First-principles data

LDA gives CrSiTe<sub>3</sub> (R-3, No. 148) a maximum atom-resolved spin moment of 3.455 μ_B. As measured, it has an ordered moment of 2.86 μB (layered rhombohedral, single crystal, for Cr, 2 K, dc magnetization). PBEsol gives perovskite GdScO<sub>3</sub> a maximum atom-resolved spin moment of 6.774 μ_B. PBE gives a two-dimensional structure of FeNiI<sub>4</sub> (remark: doubtful: the moment doesn't fit the electron count, so bands are partly filled on this k-mesh) a maximum atom-resolved spin moment of 3.251 μ_B. PBEsol gives L21 Co<sub>2</sub>FeAl a maximum atom-resolved spin moment of 2.738 μ_B. When CoFe0.5Al0.5 (Pm-3m) is measured, the ordered moment is 2.68 μB (film, 10 nm, for Fe, 300 K, XMCD sum rules). HSE03 predicts that TaVSn2S6TeSe (P3m1) has a maximum atom-resolved spin moment of 1.628 μ_B. r2SCAN gives CuAlSnO<sub>4</sub> (Imma, No. 74) a maximum atom-resolved spin moment of 0.109 μ_B. PBE predicts that Mn3O4 (I41/amd) (remark: not the ground state) has a maximum atom-resolved spin moment of 3.781 μ_B. Experiment gives it an ordered moment of 4.34 μB (hausmannite, for Mn, 4.7 K, tetrahedral A site). r2SCAN predicts that Sr2HfRuO6 (I4/m) has a maximum atom-resolved spin moment of 1.476 μ_B. PBE gives 2H-BaMnO<sub>3</sub> (P6<sub>3</sub>/mmc, No. 194) (remark: not the ground state) a maximum atom-resolved spin moment of 2.811 μ_B. Experiment gives BaMnO3 (P63/mmc) an ordered moment of 1.31 μB (for Mn, 1.7 K, neutron powder diffraction). PBE+D3(BJ) gives a sheet of VNbSe4 (P2/m) (1 layer) a maximum atom-resolved spin moment of 0.989 μ_B. PBEsol predicts that Sr<sub>6</sub>In<sub>12</sub>PbAs<sub>11</sub> (P31m, No. 157) (remark: doubtful) has a maximum atom-resolved spin moment of 0.040 μ_B. PBEsol predicts that a slab model of the (100) surface of Ni<sub>2</sub>Ag<sub>3</sub> (≈8 Å thick, Ag → Au substitution at the outermost Ag sites) has a maximum atom-resolved spin moment of 0.405 μ_B. PBE gives a two-dimensional structure of TiCrBr<sub>6</sub> a maximum atom-resolved spin moment of 2.865 μ_B. PBEsol predicts that a (010)-oriented Fe<sub>3</sub>Ni surface (Cmmm, No. 65) (thickness t = 7.8 Å) has a maximum atom-resolved spin moment of 2.792 μ_B. PBEsol predicts that Rb2ZnNiCl6 (P-3) has a maximum atom-resolved spin moment of 1.416 μ_B. HSE06 predicts that FeOCl (P2/c) has a maximum atom-resolved spin moment of 3.884 μ_B.